DFT results

compound; symmetry; case; functional; remark; result; experiment
CdZnSSe; Pmm2; -; PET-MAD-S 1.6 (machine-learned potential); -; volume 23.9 Å³ per atom; -
NbOSe; Cmmm; -; SevenNet-0 (machine-learned potential); -; bulk modulus 128 GPa; -
KCoO2; Cmme; -; LDA; doubtful: the gap is so narrow that the bands may be inverted; hole mass (harmonic mean over directions) 0.826 m_e; -
titanium trialuminide (TiAl3); Imm2; -; PBEsol; -; computed band gap 0.00 eV; TiAl3 (phase not stated): band gap = 0 eV (metallic, no gap)
Ta4Rh3Co9; P-6m2; -; PBE; -; volume 12.8 Å³ per atom; -
TaVSi4; P2; +2% biaxial strain in the (100) plane; r2SCAN; -; computed band gap 0.00 eV; -
Mo3ReS8; Imm2; under uniaxial strain of -1.5% in the [100] direction; GFN1-xTB (tight binding); doubtful: it relaxed to a cell whose proportions differ from the given one's by over 8%; volume 17.6 Å³ per atom; -
ordered W0.5Mo0.5N; P3m1; ε_biax = +1% in the (10-10) plane; revPBE; -; "density of states within about 0.2 eV of the Fermi level 0.697 states/eV per atom; energy relative to the unstrained cell 3.290 meV/atom; mean in-plane stress, positive in tension 4.400 GPa"; -
ZnIn2HfO6; P-6m2; -; vdW-DF2; doubtful: it includes the strain energy of another functional's geometry; energy of formation -2.12 eV per atom; -
Ti2AgCu; P4mm; -; PBEsol; -; "lattice constant a 3.158 Å; lattice constant c 6.070 Å; density 7.330 g/cm³; mean distance to the nearest neighbour 2.662 Å; shortest distance from Ag to its first shell of neighbours 2.674 Å; longest distance from Ag to its first shell of neighbours 3.241 Å"; -
3C-SiC; F-43m; at 12 GPa; AM05; -; volume 9.9 Å³ per atom; SiC (F-43m) at ambient pressure: volume = 10.35 Å³/atom (diffraction)
YSc2InN4; P4mm; -1.5% biaxial strain in the (001) plane; PET-MAD-S 1.6 (machine-learned potential); without LO-TO splitting; top optical phonon 593 cm⁻¹; -